Simulation summary

crystal	space group	system	functional	remark	result	observed
SrAg2As2	P4/nmm, #129	(100)-oriented surface, 8.8 Å film	revPBE+D3(BJ)	-	theoretical bandgap 0.00 eV	-
AlGa2N3	Fmm2, #42	free-standing 2D crystal, 2 layers	PBEsol0	-	ionization energy 6.56 eV	-
rock-salt TiN	Fm-3m	(110) surface, 7.4 Å film	PET-OMat-S (machine-learned potential)	-	surface formation energy 2.67 J m⁻²	-
MgTe	-	(001) slab, about 12 Å thick, with Se for the outermost Te	DFT (PBE)	-	ionization energy 4.85 eV	-
AlIn3Ga2Sb6	P1, #1	-	DFT (r2SCAN)	-	theoretical bandgap 0.39 eV	-
BaSnO3	Cmmm, #65	neutral V_O (site 1 of 2), under -1.2% of biaxial strain in the (110) plane, 30-atom cell	PBE+D3	doubtful	theoretical largest eigenvalue gap in the neighborhood of the Fermi level 0.275 eV	undoped BaSnO3 (cubic perovskite, Pm-3m): band gap = 2.95 eV (single crystal, optical transmission)
NaLaOSe	R3m	-	PBE+D3	doubtful: it includes the strain energy of another functional's geometry	E_form -2.25 eV per atom	-
defect chalcopyrite CdGa2Se4	-	-	DFT (PBEsol)	-	relative permittivity εr (electronic contribution, averaged over directions) 7.791; static refractive index n(0) averaged over directions 2.791	electronic permittivity = 6.7 (in the basal plane)
Al2InGa3P6	Cm, #8	-	PET-MAD-S 1.6 (machine-learned potential)	-	average volume per atom 21.4 A^3/atom	-
InGaTe5	I-4, #82	(100)-oriented surface, 11.9 Å film	HSE06@PBE	-	theoretical bandgap 1.65 eV	-
Pb4Sn4S4Te3Se	I4/mmm, #139	-	PET-OMAD-S (machine-learned potential)	-	average volume per atom 28.1 A^3/atom	-
CdZnS2	P3m1, #156	(11-20)-oriented surface, 7.9 Å film	DFT (PBE)	-	conduction band minimum below the vacuum level 3.92 eV	-
InGaAlBSb4	Cm, #8	-	DFT (PBEsol)	doubtful: it includes the strain energy of another functional's geometry	ΔE_mix vs. Cm InGaAl2Sb4 and Cm InGaB2Sb4 40.02 meV atom⁻¹	-
NbW3S8	Cm, #8	-	r2SCAN+D3(BJ)	-	mean interlayer d-spacing 6.039 Å	-
Sc3In2GaN6	P3m1, #156	-	DFT-LDA	-	CBM effective mass 0.27 m₀	-
tetragonal GeO2	-	Sb_Ge, 1 in 8	optB88-vdW	doubtful: it includes the strain energy of another functional's geometry	substitutional energy 2.22 eV	-
TiAl	P-6m2, #187	(11-20)-oriented surface, 8.5 Å film	PET-OMAD-S (machine-learned potential)	-	surface formation energy 1.66 J m⁻²	-
rock salt AlAs	-	-	PET-OMAD-S (machine-learned potential)	-	E_form -0.23 eV per atom	AlAs (zincblende, F-43m): formation enthalpy = -116.3 kJ/mol (300 K)
PdAuSn8	C222, #21	(010)-oriented surface, 5.8 Å film	DFT (PBEsol)	-	surface formation energy 0.39 J m⁻²	-
Be5CdO6	Cm, #8	neutral V_Be (site 3 of 5), 36-atom cell	DFT-LDA	-	average nearest-neighbor outward relaxation at the defect site 0.317 Å; maximum host-atom displacement Δr_max 0.637 Å	-
CuMnSb	I-4m2, #119	neutral V_Mn, 24-atom cell, from the pure elements	DFT (r2SCAN)	doubtful: it includes the strain energy of another functional's geometry	ΔEf -0.12 eV	-
TaWN2	Pmc21	C substituting for N (next to 4 Ta and 2 W), 6.25% C	DFT (PBE)	-	density of states within about 0.4 eV of the Fermi energy 0.365 states/eV per atom	-
Sb3GaSe4Te2	-	free-standing 2D crystal	TPSS	doubtful	conduction band minimum below the vacuum level 4.57 eV	-
SbI3Cl3F5	P1, #1	-	PBE+D3(BJ)	doubtful	direction-averaged hole mass mh (harmonic mean) 5.197 m₀	-